compound  space group  system  method  remark  result  lab value
YPd5Tl2  I4/mmm  -  r²SCAN  -  calculated energy gap 0.00 eV  -
tetragonal ScZr2Ru4Bi (110)  #139  -  r2SCAN+rVV10  -  surface formation energy 2.11 J/m^2  -
C54-titanium disilicide (111)  -  -  r²SCAN  -  surface formation energy 1.62 J/m^2  -
monoclinic ErRh3Si2  #12  -  r²SCAN  -  average volume per atom 15.7 Å³/atom  -
monoclinic BaGd7Sc7HfO16 (100)  #8  -  r²SCAN  may be polar  surface formation energy 0.78 J/m^2  -
rhombohedral Pt8PTe7 (0001)  #160  -  the study of adsorption in HSE06+D4 (starting from r2SCAN's structures)  on one of two sides that nearly tie  CO adsorption energy (HSE06+D4) -0.29 eV; hydrogen adsorption energy minus CO adsorption energy from HSE06 with the D4 dispersion correction -0.06 eV  -
trigonal GaAlAs2O8 (10-11)  #162  -  r2SCAN+rVV10  -  CBM depth below vacuum (semi-local functional) 5.96 eV; ionisation potential from a semi-local functional 8.66 eV  -
triclinic Co4(H2PO3)(H3PO2)(H2PO2)2Cl5·3H2O  #1  -  r2SCAN+U+rVV10  -  calculated direct band gap 3.43 eV  -
LaOs2B2  I4/mmm  -  r2SCAN+rVV10  -  net magnetic moment μ 0.00 μ_B/atom  -
tetragonal MgPt2Sn3 (221)  #132  -  r²SCAN  -  surface formation energy 0.85 J/m^2  -
CuPt-ordered In2SbAs  -  -  r2SCAN+rVV10  -  modulus of rigidity 24 GPa; Young modulus 63 GPa  -
triclinic InGa3O6  #2  -  HSE  -  calculated direct band gap 3.78 eV; calculated E_g^SOC 3.76 eV  (In0.25Ga0.75)2O3 (alloy): band gap 4.55 eV (film); In0.5Ga1.5O3 (alloy, monoclinic beta-Ga2O3 type (dominant), C2/m): band gap 4.55 eV (film)
monoclinic CuPd(HCO3)(NO3)3  #4  -  r2SCAN+U+rVV10  -  average volume per atom 12.4 Å³/atom  -
orthorhombic Sr3LaZnRuO8 (011)  #38  -  r²SCAN  may be polar  surface formation energy 1.15 J/m^2  -
Ca2Sc2O5  P-3m1  -  r2SCAN+rVV10  -  bulk modulus B 121 GPa  -
trigonal Mo7N13 (0001)  #164  -  r2SCAN+rVV10  -  surface formation energy 1.50 J/m^2  -
CuAlBPN4  I-4  -  r²SCAN  -  modulus of rigidity 163 GPa; Young modulus 406 GPa  -
Ra3SiO  Pnma  -  r2SCAN+rVV10  -  net magnetic moment μ 0.00 μ_B/atom  -
orthorhombic ThTeS  #62  -  r²SCAN  -  enthalpy of formation -1.96 eV/atom  -
tetragonal In8Ga3AlAs12  #82  -  HSEsol  -  calculated E_g^SOC 0.68 eV; crystal density 5.52 g/cm^3; energy relative to the most stable decomposition products 9 meV atom⁻¹  -
rhombohedral ScHf3P2S4  #166  -  r2SCAN+rVV10  -  enthalpy of formation -1.70 eV/atom  -
monoclinic Na2Lu4Si7CP2N16  #8  -  r²SCAN  -  bulk modulus B 182 GPa  -
cubic Na8TiAs4  #227  -  r²SCAN  -  crystal density 2.74 g/cm^3; energy relative to the most stable decomposition products -61 meV atom⁻¹; atomization energy per atom 2.59 eV/atom  -
Ta2O5  Pmmn  -  HSE  -  calculated direct band gap 4.52 eV; calculated E_g^SOC 3.85 eV  Ta2O5 (Amm2): band gap 4.0 eV (powder, diffuse reflectance)
ScCo3C  Pm-3m  -  r²SCAN  -  modulus of rigidity 92 GPa; Young modulus 236 GPa  -
monoclinic K16Cd8Te15  #5  -  r2SCAN+rVV10  -  calculated energy gap 1.37 eV  -
orthorhombic ZrSn3O8 (010)  #31  -  r²SCAN  -  surface formation energy 1.29 J/m^2  -
triclinic Si4O5(PO4)2 (010)  #1  -  r²SCAN  -  surface formation energy 0.43 J/m^2  -
rhombohedral ScWN3  #161  interstitial H atom  a hydrogen-like model (on r2SCAN's band mass)  a hydrogen-like estimate  donor ionisation energy (E_C − E_D) 0.00 eV; ionisation energy of the defect's deepest level with respect to the closer band edge 0.00 eV  -
hexagonal BaC6  #194  -  r²SCAN  -  calculated energy gap 0.00 eV  band gap 0 eV (a metal, no gap)
trigonal Zn2GeTe4 (10-11)  #164  -  r2SCAN+rVV10  perhaps lowered by a distortion  surface formation energy 0.17 J/m^2  -
tetragonal Ag2Ga3As4  #115  -  r²SCAN  -  crystal density 6.07 g/cm^3; atomization energy per atom 3.03 eV/atom; total DOS at the Fermi energy 0.145 per eV per atom  -